Computed values

1. Fe3CoPtNi (space group P3m1), (11-20) surface, 6.0 Å film: EAM (force field) γ$_{surf}$ 2.12 J/m^2
2. Hf2Sn2SeS7 (space group P1): MACE-MPA-0 (machine-learned potential) K$_{0}$ 68 GPa
3. η-AuSn$_{4}$(001) slab (space group Ccce, #68), 6.6 Å thick layer: PET-MAD-S 1.6 (machine-learned potential) γ$_{surf}$ 0.41 J/m^2
4. monoclinic InS (space group C2/m, #12), two-dimensional structure, 2-layer stack: PBE+D3(BJ) IP 5.81 eV
5. MgCdTe2 (space group P3m1), (11-20) surface, 6.9 Å film: DFT-LDA IP 5.83 eV
6. trigonal Ga$_{2}$AlP$_{2}$As (space group P3m1, #156): WC computed largest gap near E$_{F}$ 1.337 eV, computed occupied-unoccupied gap 1.337 eV
7. monoclinic ordered Sn$_{0.2}$Ge$_{0.8}$ (space group C2/m, #12), P incorporated on the Ge sublattice (P$_{\mathrm{Ge}}$) (site 1 of 4), P doping level: 12.5%: GGA-PBE DOS near E$_{F}$ (about ±0.4 eV) 0.166 states/eV per atom
8. trigonal WSeTe (space group P$\bar{3}$m1, #164), two-dimensional structure, 3-layer stack: GGA-PBE computed lowest direct band-gap energy E$_{dir}$ 1.415 eV
9. monoclinic Be$_{2}$Zn$_{4}$S$_{3}$Se$_{3}$ (space group Cm, #8): PET-OMat-S (machine-learned potential) enthalpy of formation -0.79 eV per atom
10. cubic Cu(001) slab (space group Fm$\bar{3}$m, #225), 16.3 Å thick layer: DFT-LDA computed band gap E$_{g}$ 0.00 eV [measured: bulk Cu (Fm-3m): band gap = 0 eV (a metal, no gap)]
11. rhombohedral ScInAlGaO$_{6}$ (space group R3, #146): GGA-PBE cell volume per atom 10.8 Å^3/atom
12. HfZrSeS$_{3}$, two-dimensional structure: HSE06@PBE computed band gap E$_{g}$ 1.69 eV
13. Sc2PBr2Cl (space group Pmmm): DFT-LDA enthalpy of formation -1.66 eV per atom
14. monoclinic Na$_{3}$AlP$_{2}$ (space group C2/c, #15), Si incorporated on the P sublattice (Si$_{\mathrm{P}}$), 1 out of 8: GGA-PBEsol lattice constant a 9.060 Å, b-axis lattice constant 13.33 Å, unit cell dimension c 5.997 Å, average distance from the dopant site to its 2 nearest neighbors 2.512 Å, ΔV$_{atom}$/V$_{atom}$ 1.180 %
15. TiSnSi2S8 (space group P-42m): PBE+D3(BJ) ΔE$_{mix}$ vs. P$\bar{4}$m2 SnSiS$_{4}$ and P$\bar{4}$m2 TiSiS$_{4}$ 7.280 meV atom⁻¹
16. Ca3Rh4Sn13 (space group Pm-3n): DFT-LDA DOS near E$_{F}$ (about ±0.4 eV) 0.396 states/eV per atom
17. Be3ZnO3Se (space group Pm), neutral Zn vacancy, 32-atom cell: RPBE computed largest gap near E$_{F}$ 1.325 eV
18. orthorhombic HfO$_{2}$ (space group Pca2$_{1}$, #29): MACE-MPA-0 (machine-learned potential) cell volume per atom 11.2 Å^3/atom [measured: HfO2 (P21/c): volume = 11.53 Å³/atom (diffraction)]
19. MgSbSe3 (space group R-3), sheet, 2 layers: PBE+D3 IP 5.99 eV
20. trigonal ordered Cd$_{0.5}$Zn$_{0.5}$S (space group P3m1, #156), neutral Zn antisite on the Cd site (Zn$_{\mathrm{Cd}}$) (site 3 of 3), vs. pure elements, 36 atoms/cell: DFT-LDA (remark: doubtful: it includes the strain energy of another functional's geometry) formation energy E$_{f}$ -0.54 eV
21. monoclinic HfZr$_{2}$SnSe$_{8}$ (space group C2/m, #12), two-dimensional structure, 2-layer stack: r²SCAN+rVV10 cleaving energy 0.29 J/m^2
22. monoclinic TiTaSi$_{4}$(010) slab (space group P2$_{1}$/m, #11), 5.4 Å thick layer: DFT-LDA DOS near E$_{F}$ (about ±0.2 eV) 0.506 states/eV per atom
23. AlB2-type MnB$_{2}$, neutral Mn vacancy defect (Vac$_{\mathrm{Mn}}$), 24-site supercell: GGA-PBE mean radial shift ⟨Δr⟩ of the defect's first neighbours (negative if inward) -0.038 Å, maximum displacement of a host atom from its unrelaxed position 0.045 Å
24. monoclinic LuNbO$_{4}$(001) slab (space group P2/c, #13), 5.2 Å thick layer: GGA-PBEsol E$_{vac}$ − E$_{CBM}$ 3.35 eV
25. La3AlO6 (space group Cmc21): mBJ (remark: doubtful) hole effective mass m$_{h}$* harmonically averaged over directions 2.463 mₑ
26. rhombohedral ordered Sn$_{0.25}$Ge$_{0.75}$(11$\bar{2}$0) slab (space group R3m, #160), H-passivated thin film, t = 8.3 Å: GGA-PBEsol IP 4.45 eV
27. monoclinic ScGaYAlN$_{4}$ (space group Pm, #6): r²SCAN+D3(BJ) (remark: doubtful: it includes the strain energy of another functional's geometry) ΔE$_{mix}$ vs. Pm ScGaAl$_{2}$N$_{4}$ and Pm ScGaY$_{2}$N$_{4}$ 6.901 meV atom⁻¹
28. cubic Pa$_{2}$SO$_{3}$ (space group Pn$\bar{3}$m, #224): DFT-LDA (remark: doubtful: it includes the strain energy of another functional's geometry) enthalpy of formation -2.99 eV per atom
29. trigonal SiH (space group P$\bar{3}$m1, #164): rev-vdW-DF2 computed lowest direct band-gap energy E$_{dir}$ 2.115 eV
30. orthorhombic TaFeP(001) slab (space group Pnma, #62), 13.7 Å thick layer: DFT-LDA (remark: doubtful) work function 4.14 eV
31. rhombohedral MgAg (space group R$\bar{3}$m, #166): PET-OMat-S (machine-learned potential) enthalpy of formation -0.13 eV per atom [measured: MgAg (Pm-3m): formation enthalpy = -9.2 kcal/mol, or -0.199 eV/atom (298 K)]
32. Ni (space group Fm-3m), (001) surface, 10.6 Å film: MEAM (force field) γ$_{surf}$ 1.94 J/m^2 [measured: Ni (Fm-3m): mean surface energy = 1.73 J/m²]